Calculations on Zr2TiNi (P4mm) with DFT (LDA) yield a near-Fermi-level density of states (DOS, window half-width ≈ 0.2 eV) of 1.077 states/eV per atom and a mean Fermi speed of 2.418 10⁵ m/s.
Calculations on ZrO2 (110) (C2/m) (9.0 Å thick film) with HISS+SOC (remark: doubtful: it includes the strain energy of another functional's geometry) yield a specific surface energy of 0.90 J/m^2. Measurements on ZrO2 (phase not stated) find a mean surface energy of 0.6 J/m².
With DFT-r2SCAN, we obtain for the point defect V(Se)⁰ in Sc3Se (Pnma) (32-atom host supercell) a near-Fermi-level density of states (DOS, window half-width ≈ 0.4 eV) of 1.039 states/eV per atom.
With SevenNet-0 (machine-learned potential), we obtain for Rh2AgZn3 (P4/mmm) an elastic constant C44 of 34.46 GPa, a ν_VRH of 0.400, a longitudinal sound speed in the polycrystalline material of 3.880 km s⁻¹, an isotropic aggregate VS of 1.583 km s⁻¹ and a θD^el of 217.4 K.
With HSE12, we obtain for Nb2MoGa2 (P4/mbm) a near-Fermi-level density of states (DOS, window half-width ≈ 0.4 eV) of 0.281 states/eV per atom.
Calculations on zircon LuVO4 with CAM-B3LYP yield a theoretical widest gap in the density of states around EF of 7.744 eV and a theoretical E_LUMO − E_HOMO of 7.744 eV. As measured, LuVO4 (I41/amd) has a band gap of 3.79 eV (normal-incidence reflectance maximum).
Calculations on a neutral Al vacancy in NaAlSe2 (C2/m) (32-atom cell, from the pure elements) with DFT-r2SCAN yield a formation energy of 5.07 eV.
With DFT-r2SCAN, we obtain for the (010) surface of Zr2VCN2 (Imm2) (6.7 Å film) a theoretical Eg of 0.00 eV.